Cd2AsBr (I-42d) by HSE06 -> formation enthalpy -0.52 eV atom⁻¹
SnPbS<sub>3</sub> (C2/m), lattice fixed to that of BaSnS<sub>3</sub> by SevenNet-l3i5 (machine-learned potential) -> lowest optical phonon frequency at Γ (imaginary shown as negative) -47.74 cm-1
Zn<sub>2</sub>AuAgZr<sub>2</sub> (P-6m2) by r2SCAN -> formation enthalpy -0.35 eV atom⁻¹
AgTi<sub>2</sub> (I4/mmm), under uniaxial strain of -1% in the [100] direction by rSCAN -> DOS within ~0.2 eV of E<sub>F</sub> 0.659 states/eV per atom, ⟨v<sub>F</sub>⟩ 3.456 10⁵ m/s, strain energy E<sub>s</sub> 0.604 meV per atom, uniaxial tensile stress (negative in compression) -1.081 GPa
Ga2BAlN3Sb (Pm) by r2SCAN -> DOS within ~0.2 eV of E<sub>F</sub> 0.069 states/eV per atom
InMn<sub>4</sub>Nb (F-43m) by WC -> magnetic moment 1.36 μB per atom
KHS (P1) by PET-MAD-S 1.6+D3(BJ) (machine-learned potential) -> mean atomic volume 20.6 Å3/atom
CaSeS (Cmcm) by LDA -> mean atomic volume 22.7 Å3/atom
Zn<sub>2</sub>CdO<sub>3</sub> (P6<sub>3</sub>mc) by r2SCAN (remark: without LO-TO splitting) -> ω<sub>max</sub>(Γ) 582 cm-1
Zn<sub>2</sub>HgMg<sub>2</sub>S<sub>5</sub> (R3m) by PBEsol -> hole conductivity effective mass (directional harmonic mean) 0.473 mₑ, VRH shear modulus G 20.93 GPa, modulus of elasticity (Hill average) 56.67 GPa, c<sub>11</sub> 93.44 GPa, c<sub>12</sub> 51.01 GPa
B3 BeTe by HSE06+BSE -> n(589 nm) with excitonic effects 2.998 [lab value: refractive index 2.65 (at 589 nm)]
1T-TiS<sub>2</sub> (P-3m1), under uniaxial strain of -2% in the [11-20] direction by rVV10 -> lowest optical phonon frequency at Γ (imaginary shown as negative) 119.6 cm-1
PtW (Pmma) by r2SCAN -> bulk modulus B<sub>0</sub> 322 GPa
W<sub>3</sub>MnB<sub>8</sub> (Fmmm) by r2SCAN (remark: not the ground state) -> formation enthalpy -0.15 eV atom⁻¹
Bi<sub>2</sub>Ti<sub>4</sub>SbAs<sub>5</sub> (Pm) by PET-MAD-S 1.6 (machine-learned potential) -> mean atomic volume 19.7 Å3/atom
TaSiCSn (R3m) by HSE06 -> calculated VBM–CBM gap 0.00 eV
V<sub>2</sub>ZnO<sub>6</sub> (Amm2), biaxial ε<sub>∥</sub> = +1%, (001) plane by r2SCAN -> mean atomic volume 15.0 Å3/atom [lab value: unstrained V2ZnO6 (C2): volume 11.07 Å³/atom (diffraction)]
In<sub>3</sub>BN<sub>2</sub>P<sub>2</sub> (P3m1) by HSE06 -> calculated VBM–CBM gap 0.00 eV
CoScH<sub>6</sub> (R-3m) by TPSS -> calculated smallest valence-to-conduction band gap at the same k-point 1.148 eV
C15 ZrCo2 (Fd-3m), -1.6% uniaxial strain along [001] by LDA -> mean atomic volume 12.7 Å3/atom [lab value: unstrained ZrCo2 (Fd-3m): volume 13.89 Å³/atom (diffraction)]
Ga<sub>2</sub>Ni<sub>2</sub>ScCa (P-3m1) by HISS (remark: without LO-TO splitting) -> ω<sub>max</sub>(Γ) 256 cm-1
GaIn<sub>3</sub>Sc<sub>3</sub>N<sub>7</sub> (R3m) by r2SCAN -> low-frequency dielectric constant 49.7
AuNi<sub>3</sub>Ca<sub>2</sub> (R-3m) by PET-OMat-S (machine-learned potential) -> VRH shear modulus G 40.90 GPa, modulus of elasticity (Hill average) 107.1 GPa, c<sub>11</sub> 146.8 GPa, c<sub>12</sub> 62.33 GPa, c<sub>13</sub> 66.79 GPa, c<sub>33</sub> 157.7 GPa
Al<sub>3</sub>V<sub>2</sub>Nb (C2/m) by r2SCAN -> DOS within ~0.2 eV of E<sub>F</sub> 0.580 states/eV per atom